{"compound": "Co3PdMn2", "space_group": "P3m1", "system": "+6.75% shear strain between [0001] and [11-20]", "method": "RPBE", "DOS within ~0.2 eV of E_F [states/eV per atom]": 1.201, "DOS spin polarization near E_F [%]": -35.35, "maximum atom-resolved spin moment [μ_B]": 1.789}
{"compound": "SnCu2Ag", "space_group": "F-43m", "method": "LDA", "DOS within ~0.2 eV of E_F [states/eV per atom]": 0.209, "⟨v_F⟩ [10⁵ m/s]": 12.57}
{"compound": "NbSSe", "space_group": "R3m", "method": "GFN1-xTB (tight binding)", "DOS within ~0.2 eV of E_F [states/eV per atom]": 1.460, "⟨v_F⟩ [10⁵ m/s]": 1.210}
{"compound": "SnCa2Sb", "space_group": "Amm2", "system": "+2.4% biaxial strain in the (010) plane, other dimensions held", "method": "revTPSS", "DOS within ~0.2 eV of E_F [states/eV per atom]": 0.587, "⟨v_F⟩ [10⁵ m/s]": 4.898}
{"compound": "B1 indium mononitride", "method": "PBE", "remark": "doubtful", "DOS within ~0.2 eV of E_F [states/eV per atom]": 0.027}
{"compound": "PdTa2S2Se4", "space_group": "C2/m", "system": "-1% biaxial strain in the (010) plane", "method": "PBE+D3(BJ)", "DOS within ~0.2 eV of E_F [states/eV per atom]": 0.195, "strain-induced change in total energy [meV per atom]": 1.777, "average in-plane stress (tensile positive) [GPa]": -1.282}
{"compound": "MoWO6", "space_group": "P4/mmm", "system": "at 5 GPa", "method": "PBE", "DOS within ~0.2 eV of E_F [states/eV per atom]": 0.113}
{"compound": "TiLuSeO6", "space_group": "P312", "system": "at 8 GPa", "method": "PBEsol", "remark": "doubtful: the average over energy may be far from the value at the Fermi level itself, and can even change the other way", "DOS within ~0.2 eV of E_F [states/eV per atom]": 0.462}
{"compound": "Zn2SrGe2", "space_group": "I4/mmm", "method": "revPBE", "DOS within ~0.2 eV of E_F [states/eV per atom]": 0.223}
{"compound": "SnAlAsSe", "space_group": "P4/mmm", "method": "PBE", "DOS within ~0.2 eV of E_F [states/eV per atom]": 0.263, "⟨v_F⟩ [10⁵ m/s]": 9.427, "G_VRH [GPa]": 36.41, "Hill Young's modulus E_H [GPa]": 91.32, "C11 [GPa]": 109.8, "C12 [GPa]": 53.72}
{"compound": "Pb2TiZr", "space_group": "Pmma", "system": "+2% uniaxial strain along [100]", "method": "LAK", "DOS within ~0.2 eV of E_F [states/eV per atom]": 0.386}
{"compound": "Nb2Ta3C5", "space_group": "C2/m", "system": "+2.4% biaxial strain in the (010) plane, other dimensions held", "method": "AM05", "DOS within ~0.2 eV of E_F [states/eV per atom]": 0.349}
{"compound": "NbSc2SrO6", "space_group": "R32", "method": "PBE", "DOS within ~0.2 eV of E_F [states/eV per atom]": 0.477}
{"compound": "MnFe3Ni4", "space_group": "P2/m", "system": "+1.5% biaxial strain in the (001) plane", "method": "PBEsol", "DOS within ~0.2 eV of E_F [states/eV per atom]": 0.934, "DOS spin polarization near E_F [%]": -1.28, "maximum atom-resolved spin moment [μ_B]": 2.554, "average in-plane stress (tensile positive) [GPa]": 5.916}
{"compound": "NiPtGe2", "space_group": "Pmn2_1", "system": "+1% biaxial strain in the (001) plane, other dimensions held", "method": "PBEsol", "DOS within ~0.2 eV of E_F [states/eV per atom]": 0.323, "strain-induced change in total energy [meV per atom]": 3.044, "average in-plane stress (tensile positive) [GPa]": 3.459}
{"compound": "NiLa2SiS6", "space_group": "P4/mmm", "method": "PW91", "DOS within ~0.2 eV of E_F [states/eV per atom]": 0.302}
{"compound": "hexagonal close-packed elemental magnesium", "method": "PBEsol", "DOS within ~0.2 eV of E_F [states/eV per atom]": 0.425, "⟨v_F⟩ [10⁵ m/s]": 9.393, "isotropically averaged Drude plasma energy [eV]": 7.682, "basal-plane Drude plasma energy ħω_p [eV]": 7.539, "Drude plasma energy ħω_p along the c axis [eV]": 7.960, "product of resistivity and electron mean free path, averaged over directions [10⁻¹⁶ Ω m²]": 9.473}
{"compound": "CoFe3", "space_group": "R-3m", "method": "LDA", "remark": "doubtful", "DOS within ~0.2 eV of E_F [states/eV per atom]": 1.116}
{"compound": "PdNiGe", "space_group": "P63/mmc", "method": "PBEsol", "DOS within ~0.2 eV of E_F [states/eV per atom]": 0.600}
{"compound": "Ru5Nb2Ti3", "space_group": "P2/m", "system": "+1.6% uniaxial strain along [100], other dimensions held", "method": "AM05", "DOS within ~0.2 eV of E_F [states/eV per atom]": 0.754}
{"compound": "cubic lanthanum iron oxide", "space_group": "Pm-3m", "expt.": "LaFeO3 (orthorhombic perovskite, Pnma): ordered moment = 4.6 μB (for Fe)", "method": "WC", "DOS within ~0.2 eV of E_F [states/eV per atom]": 0.491, "DOS spin polarization near E_F [%]": -58.23, "maximum atom-resolved spin moment [μ_B]": 2.514}
{"compound": "Mo2W2ZrHf", "space_group": "Imm2", "system": "at 9 GPa", "method": "WC", "DOS within ~0.2 eV of E_F [states/eV per atom]": 0.477}
{"compound": "manganese monotelluride", "space_group": "P6_3/mmc", "system": "+0.75% shear strain between [0001] and [1-100]", "method": "LDA (VWN)", "remark": "doubtful", "DOS within ~0.2 eV of E_F [states/eV per atom]": 0.464}
{"compound": "NbTiO4", "space_group": "Cmmm", "system": "+3% biaxial strain in the (001) plane", "method": "r2SCAN", "DOS within ~0.2 eV of E_F [states/eV per atom]": 0.466, "strain-induced change in total energy [meV per atom]": 23.10, "average in-plane stress (tensile positive) [GPa]": 11.04}